Computed values

AgHg2BSe4 (space group I-4), (100) face, 11.5 Å film
functional: DFT-LDA
calculated minimum direct band gap: 0.715 eV

Co5Pd (space group P-3m1)
functional: PET-OMat-S (machine-learned potential)
arithmetic mean of the Voigt and Reuss shear moduli: 91.03 GPa
Young's modulus E in the Hill approximation: 233.2 GPa
C11: 333.9 GPa
C12: 122.5 GPa
C13: 86.72 GPa
C33: 340.1 GPa

lautite (CuAsS), Sn(As), 1 in 16
functional: HSE06 hybrid DFT
substitution energy E_sub: 0.29 eV

PbSeO4 (space group P21/c)
functional: HSE06 hybrid DFT
calculated bandgap energy: 5.13 eV
lab value: band gap = 4.3 eV (powder, diffuse reflectance)

PbBiO2F (space group P21/m)
functional: PBE0
calculated largest spacing between adjacent energy levels near the Fermi level: 3.896 eV
calculated energy separation between the highest filled and lowest empty states: 3.896 eV

SrSiV2O8 (space group P-3)
functional: r2SCAN meta-GGA
mean atomic volume: 13.3 A^3/atom

MoCrP4 (space group Cm)
functional: HSEsol
electronic DOS in a window of about ±0.4 eV centered on the Fermi energy: 0.130 states/eV per atom

PtSSe (space group Cm), freestanding sheet, 2 layers
functional: optB88-vdW
remark: doubtful
valence band maximum below the vacuum level: 5.56 eV

Hf6MnSn2 (space group P-62m), neutral Vac(Sn), 27-atom cell, from the pure elements
functional: MACE-MPA-0 (machine-learned potential)
remark: doubtful: it relaxed to a cell whose proportions differ from the given one's by over 8%
formation enthalpy: 3.00 eV

kotulskite (palladium monotelluride) (space group P63/mmc), (11-20) face, 10.4 Å film
functional: HSE06 hybrid DFT
workfunction: 4.75 eV

NbTeI3 (space group P2/c), sheet, 2 layers
functional: rev-vdW-DF2
E_vac − E_CBM: 4.76 eV

VRu3 (space group Cmcm)
functional: HSE06 hybrid DFT
calculated bandgap energy: 0.00 eV